[HSE06] tetragonal Y2GeMoO8 (space group I-4, No. 82): unit cell dimension a = 5.084 Å, length of lattice vector c = 11.04 Å, mass per unit volume = 5.523 g/cc, average nearest-neighbor distance ⟨dNN⟩ = 1.866 Å
[r2SCAN] orthorhombic Al2PtNb (space group Cmmm, No. 65): unit cell dimension a = 4.117 Å, unit-cell parameter b = 4.122 Å, length of lattice vector c = 7.321 Å, mass per unit volume = 9.141 g/cc, average nearest-neighbor distance ⟨dNN⟩ = 2.699 Å, mean bond length at the Nb site for 12-fold coordination = 2.888 Å
[r2SCAN] Si5C3 (space group I-42m), -1.5% uniaxial strain along [001]: unit cell dimension a = 4.664 Å, length of lattice vector c = 9.070 Å, mass per unit volume = 2.970 g/cc, average nearest-neighbor distance ⟨dNN⟩ = 1.958 Å, smallest first-neighbour distance of carbon = 1.906 Å, longest C bond length in the first coordination shell = 1.958 Å
[r2SCAN] tetragonal Zn3SSe2 (space group I-4m2, No. 119), +0.8% (001) biaxial strain: unit cell dimension a = 3.972 Å, length of lattice vector c = 16.55 Å, mass per unit volume = 4.912 g/cc, average nearest-neighbor distance ⟨dNN⟩ = 2.405 Å, smallest first-neighbour distance of sulfur = 2.364 Å, longest S bond length in the first coordination shell = 2.364 Å
[r2SCAN] tetragonal barium peroxide (space group I4/mmm, No. 139), uniaxial strain ε = +1.5% along [001]: unit cell dimension a = 3.801 Å, mass per unit volume = 5.592 g/cc, average nearest-neighbor distance ⟨dNN⟩ = 1.902 Å, longest Ba bond length in the first coordination shell = 2.788 Å, average Poisson strain = -0.251 %; vs lab value: unstrained BaO2 (CaC2 type, I4/mmm): a = 5.384 Å (larger face-centred tetragonal cell); unstrained BaO2 (tetragonal, I4/mmm): density = 5.43 g/cm³
[r2SCAN] tetragonal FeCeGe3 (space group I4mm, No. 107), uniaxial strain ε = +2% along [001]: unit cell dimension a = 4.242 Å, length of lattice vector c = 10.09 Å, mass per unit volume = 7.574 g/cc, average nearest-neighbor distance ⟨dNN⟩ = 2.435 Å, smallest first-neighbour distance of germanium = 2.256 Å, longest Ge bond length in the first coordination shell = 2.311 Å; vs lab value: unstrained FeCeGe3 (BaNiSn3 type, I4mm): a = 4.332 Å
[r2SCAN] CdZnSSe (space group Pmm2), -1.2% biaxial strain in the (001) plane: unit cell dimension a = 3.981 Å, unit-cell parameter b = 4.030 Å, length of lattice vector c = 5.920 Å, mass per unit volume = 5.050 g/cc, average nearest-neighbor distance ⟨dNN⟩ = 2.428 Å, smallest first-neighbour distance of selenium = 2.450 Å
[r2SCAN] tetragonal Zr2ScMgC (space group P4/mmm, No. 123): unit cell dimension a = 4.607 Å, length of lattice vector c = 4.573 Å, mass per unit volume = 4.512 g/cc, average nearest-neighbor distance ⟨dNN⟩ = 2.485 Å
[r2SCAN+D3(BJ)] monoclinic silver tetrachloroaurate (AgAuCl4) (space group C2/c, No. 15): unit cell dimension a = 12.43 Å, unit-cell parameter b = 4.068 Å, length of lattice vector c = 13.06 Å, mass per unit volume = 5.093 g/cc, average nearest-neighbor distance ⟨dNN⟩ = 2.371 Å, interaxial angle β in the conventional cell = 118.1 deg; vs lab value: b = 4.101 Å (on the paper's own axes)
[HSE06] monoclinic Sr2Ca2Mg2P2BiSb (space group Cm, No. 8): unit cell dimension a = 16.83 Å, unit-cell parameter b = 4.441 Å, length of lattice vector c = 7.753 Å, mass per unit volume = 3.993 g/cc, average nearest-neighbor distance ⟨dNN⟩ = 2.808 Å, interaxial angle β in the conventional cell = 90.24 deg
[r2SCAN] rhombohedral barium bismuthate (space group R-3, No. 148): unit cell dimension a = 6.196 Å, length of lattice vector c = 14.96 Å, mass per unit volume = 7.900 g/cc, average nearest-neighbor distance ⟨dNN⟩ = 2.264 Å, smallest first-neighbour distance of bismuth = 2.126 Å, longest Bi bond length in the first coordination shell = 2.297 Å; vs lab value: a = 6.179, c = 15.039 Å (diffraction); BaBiO3 (orthorhombic): density = 7.88 g/cm³
[r2SCAN] hexagonal YTeH (space group P-6m2, No. 187), uniaxial strain ε = -3.6% along [0001]: unit cell dimension a = 4.041 Å, length of lattice vector c = 4.078 Å, mass per unit volume = 6.264 g/cc, average nearest-neighbor distance ⟨dNN⟩ = 2.588 Å, smallest first-neighbour distance of yttrium = 2.333 Å, longest Y bond length in the first coordination shell = 2.333 Å; vs lab value: unstrained YTeH (P-6m2): a = 4.01 Å